Calculated properties

Within HSE06, Ag2CsCl3 [Immm] is found to have a lattice parameter a of 4.512 angstrom, a b lattice parameter of 5.700 angstrom, a lattice parameter c of 13.67 angstrom, a mass density of 4.298 g/cm^3 and an average distance from each atom to its closest neighbor of 2.789 angstrom.

In experiments on Zn2RbBO3Cl2 (R32) at ambient pressure, a = 4.961, c = 27.221 Å (single crystal, 293 K, single-crystal X-ray diffraction). Zn2RbBO3Cl2 [R32] (at 6 GPa) was studied in r2SCAN, where its lattice parameter a equals 4.996 angstrom, its lattice parameter c equals 22.25 angstrom, its mass density equals 3.582 g/cm^3, its average distance from each atom to its closest neighbor equals 1.858 angstrom, its shortest O nearest-neighbour distance equals 1.368 angstrom and its longest O bond length in the first coordination shell equals 1.368 angstrom.